{"formula": "HfTa7C8", "sg": "P2/m", "case": "neutral Ta vacancy (V_{Ta}) (site 1 of 5), pure-element reservoirs, 32-atom supercell", "xc": "r²SCAN", "E_form [eV]": 4.15}
{"formula": "ordered Hg0.75Cd0.25Se0.125S0.375Te0.5", "sg": "Pm", "xc": "Stillinger-Weber (force field)", "polycrystalline shear modulus in the Voigt-Reuss-Hill approximation [GPa]": 18.32, "Hill-averaged Young's modulus [GPa]": 48.77, "maximum zone-centre phonon frequency ω_max of the modelled cell [cm-1]": 343.2, "mixing energy relative to Hg3CdSe2Te2 and Hg3CdS2Te2 in the R3m structure [meV/atom]": 2.600, "Poisson's ratio νH in the Hill approximation": 0.331, "longitudinal sound velocity vl (polycrystalline) [km s⁻¹]": 3.123}
{"formula": "gadolinium monophosphide", "case": "slab cut parallel to the (001) plane, thickness ≈ 8 Å", "xc": "HSE06", "maximum atom-resolved spin moment [μ_B]": 6.885}
{"formula": "bismuth sesquioxide", "sg": "Pbcn", "experiment": "Bi2O3 (P-421c): volume = 16.88 Å³/atom (diffraction)", "xc": "r²SCAN", "cell volume per atom [Å³/atom]": 17.6}